First-principles data

Formula & Symmetry & System & Method & Remark & Result & experiment \\
\hline
ScCuSb & P63mc & - & PBEsol & - & bulk modulus B 92 GPa & - \\
monoclinic V$_4$AlMg$_4$LiO$_{10}$ & P2$_1$/m, monoclinic & - & r2SCAN+U & - & shear modulus G 120 GPa; E 292 GPa & - \\
BaCa2H5F & P-62m & - & r2SCAN & - & volume 14 Å^3/atom & - \\
monoclinic V$_6$Hf$_2$Co$_2$TlNa$_5$O$_{24}$ & C2, monoclinic & - & r2SCAN & - & density ρ 4.68 g/cm^3 & - \\
Rb6K2Na3InAl4F24 & R-3m & - & HSE06 & - & computed VBM–CBM gap 5.0 eV & - \\
In8AlAs9 & I-4m2 & (211) surface & r2SCAN+rVV10 & may be polar & surface formation energy 0.9 J/m2 & - \\
cubic PdAsS & P2$_1$3, cubic & - & r2SCAN & - & density ρ 6.58 g/cm^3; E$_{hull}$ (compound itself excluded from the hull) -52 meV atom⁻¹; crystal binding energy relative to isolated atoms 3.71 eV atom⁻¹; DOS at E$_F$ 0.48 per eV per atom & - \\
SnWO4 & P213 & - & PBEsol & - & computed VBM–CBM gap 3.6 eV & optical gap 2.91 eV (β, powder, microcubes) \\
orthorhombic Tc$_2$TiSi$_6$ & Fmmm, orthorhombic & - & r2SCAN & - & density ρ 5.82 g/cm^3; E$_{hull}$ (compound itself excluded from the hull) 51 meV atom⁻¹; crystal binding energy relative to isolated atoms 5.50 eV atom⁻¹; DOS at E$_F$ 0.15 per eV per atom & - \\
tetragonal CuNi$_2$Si & P4/mmm, tetragonal & - & r2SCAN & - & volume 11 Å^3/atom & - \\
double perovskite WCa$_3$O$_6$ & - & - & HSE06 (on a learned potential's structures, which DFT didn't relax again where its forces were small, with any size correction from that potential's own relaxations, and in HSE06's lattice) & - & O vacancy migration barrier along the lowest-energy path (HSE06) 1.06 eV & - \\
Ni9Ge4B2 & I-42m & - & r2SCAN & - & shear modulus G 52 GPa; E 143 GPa & - \\
BaMgBeAl2N4 & I4/m & - & PBEsol ΔSCF, scaled to measurement & - & estimated position of the lowest-energy 4f–5d absorption of trivalent cerium 2.05 eV & - \\
rhombohedral Nb$_2$LiO$_4$H & R$\bar{3}$m, rhombohedral & - & r2SCAN & - & shear modulus G 84 GPa; E 220 GPa & - \\
orthorhombic MnCr$_2$C$_2$ & Pnma, orthorhombic & - & r2SCAN & - & maximum local magnetic moment 2.05 μ_B; saturation magnetic polarisation J$_s$ 0.00 T; absolute value of the spin polarization at E$_F$ 0.00 % & - \\
wurtzite-derived Mg2SbN3 & Cmc21 & (100) surface & r2SCAN+rVV10 & - & surface formation energy 1.6 J/m2 & - \\
tetragonal Au$_2$Re$_2$TaTi$_2$ (001) surface & I4/mmm, tetragonal & - & r2SCAN & on (001), next to Au & E$_a$(H$_2$O(g) dissociative adsorption, r2SCAN) 0.96 eV; dissociation barrier of adsorbed H$_2$O (r2SCAN) 1.24 eV; r2SCAN TS energy for H$_2$O dissociation relative to the gas-phase molecule and clean surface 0.96 eV; dissociative chemisorption energy of H$_2$O with fragments on neighbouring sites at the r²SCAN level 0.34 eV & - \\
tetragonal GaIr$_4$Fe$_2$Li & P4/mmm, tetragonal & - & r2SCAN & - & ΔE$_f$ -0.3 eV atom⁻¹ & - \\
triclinic SrGa$_2$Se$_4$O$_{12}$ & P$\bar{1}$, triclinic & - & r2SCAN & - & shear modulus G 34 GPa; E 86 GPa & - \\
cubic Zn$_8$Ni$_2$Li$_3$ & I$\bar{4}$3m, cubic & - & RPBE & +0.84 eV on another face & energy of adsorption of H minus that of OH using the Hammer–Hansen–Nørskov revised PBE (RPBE) functional 0.26 eV & - \\
cubic Hg$_3$Ca$_3$Sb$_4$ & I$\bar{4}$3d, cubic & - & HSE06 & - & computed E$_g$^dir 0.90 eV; computed band gap with SOC 0.49 eV & - \\
Ca2As2O7 & P41212 & - & an optimally tuned hybrid (PBE-based, with a spin-orbit correction) & - & computed direct–fundamental bandgap difference (optimally tuned hybrid functional) 0.09 eV & - \\
1T-SnSe$_2$ & - & - & r2SCAN+rVV10 & - & density ρ 5.82 g/cm^3; E$_{hull}$ (compound itself excluded from the hull) -67 meV atom⁻¹; crystal binding energy relative to isolated atoms 3.40 eV atom⁻¹ & density 6.01 g/cm³ (trigonal), cohesive energy 3.03 eV per atom (heats of formation) \\
trigonal SnCu$_2$BaSe$_4$ & P3$_1$21, trigonal & - & HSE06 & - & computed E$_g$^dir 1.18 eV & SnCu2BaSe4 (orthorhombic, Ama2): band gap 1.72 eV \\